Calculated properties

| Crystal | Symmetry | Case | measured | Method | Remark | Result |
|---|---|---|---|---|---|---|
| Li2MgPb | Fm-3m | - | a = 6.781 Å (diffraction) | RPBE | - | a-axis length 6.926 Å |
| wurtzite GaN with 8.33% Fe on the cation sublattice | - | stress-free, one quasi-random Ga44Fe4N48 cell | - | PBEsol | not checked against measurements | a-axis lattice parameter 3.185 Å; lattice constant c 5.186 Å |
| polar orthorhombic (Pca21) HfO2 with Sc on 6.25% of the cation sites and compensating vacancies on 1.56% of the O sites | - | (001) film at -1% biaxial strain, one quasi-random Hf30Sc2O63 cell | - | r²SCAN+rVV10 | not checked against measurements | a-axis lattice parameter 5.172 Å; lattice parameter b 4.969 Å; lattice constant c 5.088 Å |
| Zn and V co-doped wurtzite AlN (16.7% and 8.33% of cation sites, respectively) | - | stress-free, one quasi-random Al36Zn8V4N48 cell | - | LDA | not checked against measurements | a-axis lattice parameter 3.113 Å; lattice constant c 4.988 Å |
| wurtzite ZnO with 33.3% Ca on the cation sublattice | - | stress-free, one quasi-random Zn32Ca16O48 cell | - | r²SCAN+rVV10 | not checked against measurements | a-axis lattice parameter 3.427 Å; lattice constant c 5.187 Å |
| TiO2 (rutile phase, 8-f.u. supercell, 3 Ti replaced with Ge) | - | one quasi-random cell, stress-free, space group C2/m, the ideal rutile cell's axes a ≤ b | - | r²SCAN+rVV10 | not checked against measurements | cell length a 4.518 Å; b 4.518 Å; lattice parameter c 2.932 Å; V_cell/Z 29.92 Å^3; largest absolute difference between a cell angle and 90° 0.2 ° |
| zinc blende Al0.67Sc0.33N with Y on 8.33% of the cation sites | - | stress-free, one quasi-random Al28Sc16Y4N48 cell | - | LDA | not checked against measurements | a-axis lattice parameter 4.563 Å |
| polar orthorhombic (Pca21) Hf0.5Zr0.5O2 with In on 12.5% of the cation sites and Nb on 12.5% of the cation sites | - | stress-free, one quasi-random Hf12Zr12In4Nb4O64 cell | - | HSE06 | not checked against measurements | a-axis lattice parameter 5.276 Å; lattice parameter b 5.028 Å; lattice constant c 5.073 Å |
| wurtzite Zn0.67Mg0.33O with 16.7% Be on the cation sublattice | - | stress-free, one quasi-random Zn24Mg16Be8O48 cell | - | LDA | not checked against measurements | a-axis lattice parameter 3.117 Å; lattice constant c 4.969 Å |
| zinc-blende ZnSe | F-43m | - | a = 5.66 Å (cF8) | r2SCAN | - | a-axis length 5.667 Å |
| Ba7Al4Ge9 | Fmm2 | axes c < a < b | - | r2SCAN | - | a-axis length 10.398 Å; b 25.770 Å; lattice parameter c 8.700 Å |
| Al0.75Sc0.25N in the flat-layer P6_3/mmc-type hexagonal structure (planarity imposed), 16.7% of cation sites occupied by La | - | clamped to the wurtzite phase's (0001) plane at 0% biaxial strain, one quasi-random Al28Sc12La8N48 cell | - | PBEsol | not checked against measurements | a-axis lattice parameter 3.367 Å; lattice constant c 4.833 Å |
| Al- and Ta-codoped o-ZrO2 (Pca2₁), Al at 6.25% and Ta at 6.25% of the cation sublattice | - | stress-free, one quasi-random Zr28Al2Ta2O64 cell | - | r²SCAN+rVV10 | not checked against measurements | a-axis lattice parameter 5.273 Å; lattice parameter b 5.019 Å; lattice constant c 5.056 Å |
| polar Pca2₁ phase of Hf0.5Zr0.5O2 with 6.25 cat.% Ti | - | stress-free, one quasi-random Hf15Zr15Ti2O64 cell | - | r²SCAN+rVV10 | not checked against measurements | a-axis lattice parameter 5.243 Å; lattice parameter b 5.019 Å; lattice constant c 5.049 Å |
| Pca2₁ ZrO2 with 3.12% Cd on cation sites, compensated by vacancies on 1.56% of O sites | - | stress-free, one quasi-random Zr31CdO63 cell | - | PBEsol | not checked against measurements | a-axis lattice parameter 5.257 Å; lattice parameter b 5.051 Å; lattice constant c 5.089 Å |
| zinc and silicon co-doped zinc blende GaN, 12.5 at.% Zn and 12.5 at.% Si on the cation sublattice | - | stress-free, one quasi-random Ga36Zn6Si6N48 cell | - | PBEsol | not checked against measurements | a-axis lattice parameter 4.464 Å |